Formula; Symmetry; Case; Functional; Remark; Result; lab value
Co2Si; P63/mmc; -; r²SCAN; -; volume 10.3 Å³ per atom; Co2Si (Pnma): volume 10.89 Å³/atom (diffraction)
Ge7Si2C3; Cm; -; r²SCAN; -; volume 16.5 Å³ per atom; -
SrMg6As2; P4/mmm; 3 GPa; OFR2; -; volume 21.4 Å³ per atom; -
BaBi2O4; Cmcm; -; r²SCAN; -; hole mass (harmonic mean over directions) 1.332 m_e; -
TiCu2Al; P63/mmc; (0001)-plane biaxial strain: -1.5%; r²SCAN; -; volume 13.6 Å³ per atom; unstrained TiCu2Al (Fm-3m): volume 13.66 Å³/atom (diffraction)
AgMnS2; P63/mmc; -; rMS-RPBEl; -; "density of states within about 0.2 eV of the Fermi level 0.195 states/eV per atom; spin polarisation near the Fermi level -73.14 %; largest spin moment on one atom 2.072 μB"; -
C6H4Br2O2Se; Pc; 1 GPa; rVV10; doubtful; mean electron effective mass 0.88 electron masses; -
NbSBr2; C2; -; r2SCAN+D3(BJ); -; formation energy -1.15 eV per atom; -